PBEsol run on ordered ZnS0.8Te0.2 (I-4m2, No. 119) finished: E_f = -0.69 eV atom⁻¹
PBE run on Ge2 Si1 Zr1 (R3m, No. 160) finished: E_f = 0.26 eV atom⁻¹
PBEsol run on Hf1 Si4 Ta1 V2 (Pmmm, No. 47) finished: E_f = -0.35 eV atom⁻¹
r2SCAN run on SnO2 (tin dioxide) (C2221, No. 20) finished: E_f = -1.39 eV atom⁻¹ [lab value: SnO2 (rutile, P42/mnm): formation enthalpy = -580 kJ/mol]
optB88-vdW run on C3 Ge3 Pb2 Si4 (P3m1, No. 156) (remark: doubtful: it includes the strain energy of another functional's geometry) finished: E_f = 0.53 eV atom⁻¹
LDA run on cubic dicalcium stannide (Fm-3m, No. 225) finished: E_f = -0.66 eV atom⁻¹
PET-OMat-S (machine-learned potential) run on Pb2HgSe3 (P-3m1) finished: E_f = -0.17 eV atom⁻¹
PBE+U run on Ba1 F8 Mn2 (I422, No. 97) finished: E_f = -3.15 eV atom⁻¹
PBEsol run on Ba3Sn2Te7 (I4/mmm) finished: E_f = -0.85 eV atom⁻¹
PBE run on Cd3 Ni3 Te4 (Pm, No. 6) (remark: doubtful: it includes the strain energy of another functional's geometry) finished: E_f = -0.11 eV atom⁻¹
SevenNet-l3i5 (machine-learned potential) run on ordered In0.5Ga0.5P0.5As0.5 (P3m1, No. 156) finished: E_f = -0.29 eV atom⁻¹
WC run on LiRhSc2 (Fm-3m) finished: E_f = -0.54 eV atom⁻¹
PBE run on ordered Cd0.5Zn0.5O (R3m, No. 160) finished: E_f = -1.17 eV atom⁻¹
PBE run on ordered NaTa0.5Nb0.5O3 (C2/c, No. 15) finished: E_f = -2.56 eV atom⁻¹
PET-OMat-S (machine-learned potential) run on Ga3In2N5 (R-3m) finished: E_f = 0.13 eV atom⁻¹
MACE-MPA-0 (machine-learned potential) run on Bi1 In2 La1 O6 (R32, No. 155) finished: E_f = -2.04 eV atom⁻¹
LDA run on MoP (molybdenum phosphide) (P-6m2, No. 187) finished: E_f = -0.75 eV atom⁻¹
PET-OMat-S (machine-learned potential) run on ordered Si0.0625Ge0.9375 (P3m1, No. 156) finished: E_f = 0.01 eV atom⁻¹
PET-OMat-S (machine-learned potential) run on Ga4P3As (Cm) finished: E_f = -0.39 eV atom⁻¹
RPBE run on SrPbTi2O6 (Fm-3m) finished: E_f = -2.54 eV atom⁻¹
r2SCAN run on Ni2GeSi (P21/m) (remark: doubtful: it includes the strain energy of another functional's geometry) finished: E_f = -0.37 eV atom⁻¹
PBE run on Cl3 P3 Pb2 Ti2 (P-6m2, No. 187) finished: E_f = -0.61 eV atom⁻¹
PBE+D3(BJ) run on S1 Sb2 Se1 Te1 (R3m, No. 160) finished: E_f = -0.21 eV atom⁻¹
r2SCAN run on Au2 Co1 Ni1 Sn4 (C2/m, No. 12) finished: E_f = -0.13 eV atom⁻¹
PBEsol run on ordered SrZr0.5Hf0.5O3 (P4mm, No. 99) finished: E_f = -3.42 eV atom⁻¹
r2SCAN+rVV10 run on Ag4 La2 Mg1 Tl1 (P4/mmm, No. 123) (remark: doubtful: it includes the strain energy of another functional's geometry) finished: E_f = -0.27 eV atom⁻¹
PBE+U run on O13 Sr4 V6 (I-43m, No. 217) finished: E_f = -2.65 eV atom⁻¹
LDA run on ordered In0.5Al0.5N (Pmc21, No. 26) finished: E_f = -1.10 eV atom⁻¹
PBE run on MgHg3S3Se (R3m) finished: E_f = -0.45 eV atom⁻¹
PET-OMat-S+D3(BJ) (machine-learned potential) run on Li1 Na2 S3 (Amm2, No. 38) finished: E_f = -0.96 eV atom⁻¹
AM05 run on V6AlSiC4 (P-6m2) (remark: doubtful: it includes the strain energy of another functional's geometry) finished: E_f = -0.58 eV atom⁻¹
r2SCAN run on ordered Zr0.5Ti0.5O2 (P-4m2, No. 115) (remark: doubtful: it includes the strain energy of another functional's geometry) finished: E_f = -3.44 eV atom⁻¹ [lab value: ZrTiO4 (alloy, Pbcn): formation enthalpy = -2024 kJ/mol (298.15 K, oxide-melt solution calorimetry)]